First-principles data

We ran DFT-LDA on the (11-20) surface of NiAgIn3 (P3m1) (9.3 Å film) and found that its calculated Eg is 0.0 eV.
When Ti2FeS2Se2 (#12) is calculated with DFT (PBEsol), the a-axis length is 12.42 Å, the b is 3.370 Å, the c is 5.819 Å, the density ρ is 5.662 g/cc, the mean nearest-neighbour distance is 2.350 Å and the lattice angle β of the conventional cell is 115.8 degrees.
We ran HSE06 hybrid DFT on a neutral O vacancy (site 1 of 4) in HfTiO4 (P21) (24-atom cell) and found that its calculated maximum bandgap in the neighbourhood of the Fermi energy is 3.193 eV and its calculated HOMO-LUMO energy gap ΔEHL is 0.941 eV. In experiments on HfTiO4 (orthorhombic, Pbcn), the optical gap is 3.42 eV (film, annealed, indirect allowed transition, XPS Hf:Ti 0.38:0.62, optical absorption).
When chalcopyrite zinc silicon phosphide is calculated with DFT (PBE), the elastic tensor component C44 is 70.54 GPa.
When a neutral O vacancy (site 2 of 3) in GeSi3O8 (Cmmm) (24-atom cell, from the pure elements) is calculated with revPBE (remark: doubtful: it includes the strain energy of another functional's geometry), the E_form is 4.5 eV.
We ran DFT (PBEsol) on ordered K0.5Li0.5Ta0.5Nb0.5O3 (#146) and found that its E_form is -2.6 eV/atom.
When a sheet of tetragonal BiOCl (P4/nmm) (3 layers) is calculated with PBE+D3(BJ), the cleavage energy Ecl is 0.4 J m⁻².
We ran DFT (PBEsol) on the Zn_Al defect in ordered Ga0.5Al0.5As0.5Sb0.5 (#160) (1 in 7) and found that its a-axis length is 4.141 Å, its c is 20.63 Å, its average bond length at the dopant site (4 nearest neighbors) is 2.518 Å and its relative change in volume per atom is -0.675 %.
We ran DFT (PBEsol) on the α-cristobalite silica(001) surface (8.6 Å film) and found that its calculated minimum direct band gap is 3.716 eV. Experiment gives bulk SiO2 (P42/mnm) an optical gap of 8.75 eV (single crystal, 290 K, optical absorption threshold).
When the neutral V_Se defect (next to 1 Pt and 2 Sn) in a sheet of PtSnSe4 (under -2% of biaxial strain in its plane, 36-atom cell, from the pure elements) is calculated with MACE-MPA-0 (machine-learned potential), the E_form is 1.0 eV.
When a nanosheet of 2H-tungsten ditelluride (#194) (2 layers) is calculated with vdW-DF-cx, the VBM depth below vacuum is 4.8 eV.
We ran DFT-LDA on the Cl_Se defect in 1T-hafnium diselenide (#164) (1 in 18) (remark: doubtful) and found that its ΔE_sub is -1.0 eV.
We ran PW91+SOC on the As_S defect (next to 2 Mo and 1 Re) in ReMoS2Te2 (#44) (25% As) (remark: doubtful: the average over energy may be far from the value at the Fermi level itself, and can even change the other way) and found that its near-Fermi-level density of states (DOS, window half-width ≈ 0.4 eV) is 0.513 states/eV per atom.
When the ordered In0.5Ga0.5P(100) surface (#31) (8.0 Å film) is calculated with DFT (PBEsol), the mean nearest-neighbour distance is 2.383 Å, the distance between the top and bottom atomic planes of the slab is 6.626 Å and the shortest interatomic distance d_min is 2.318 Å.
We ran MACE-MPA-0 (machine-learned potential) on ordered WTaSe0.5S0.5Te3 (#6) and found that its E_form is -0.4 eV/atom.
We ran DFT-LDA on a sheet of ZrS2 and found that its a-axis length is 3.598 Å and its geometric thickness (center to center of the outermost atoms) is 2.881 Å.
When the (010) surface of AlGaAs2 (Cm) (7.9 Å film) is calculated with DFT-LDA, the EA is 4.0 eV.
We ran DFT (PBE) on cubic strontium hafnate (#221) and found that its a-axis length is 4.156 Å, its density ρ is 7.265 g/cc, its mean nearest-neighbour distance is 2.250 Å and its average distance from Hf to its 6 nearest neighbors is 2.078 Å. Experimentally, it has a = 4.08 Å (E2_1 (perovskite type), listed as cubic, diffraction). Experimentally, SrHfO3 (orthorhombic perovskite, Pnma) has a density of 7.6 g/cm³.
When the (10-10) surface of Zr2AlN (P63/mmc) (5.6 Å film) is calculated with DFT (PBEsol) (remark: doubtful: it includes the strain energy of another functional's geometry), the surface energy σ is 2.3 J m⁻².
We ran HSE06@PBE on a nanosheet of α-tin selenide (1 layer) and found that its EA is 3.2 eV. As measured, SnSe (orthorhombic (GeS-type, Pnma)) has an electron affinity of 4.03 eV ((100) face, photoemission plus optical absorption).
When InGeSbTe4 (#160) is calculated with DFT-LDA, the near-Fermi-level density of states (DOS, window half-width ≈ 0.4 eV) is 0.324 states/eV per atom.
When TaHfTe4 (#10) is calculated with PBE+D3(BJ), the near-Fermi-level density of states (DOS, window half-width ≈ 0.2 eV) is 0.492 states/eV per atom.
When the Na4OBr2(001) surface (#139) (7.3 Å film) is calculated with HSE06@PBE, the EA is 1.7 eV.
When LuY3O6 (#146) is calculated with MACE-MPA-0+D3(BJ) (machine-learned potential), the average volume per atom is 14 Å^3/atom.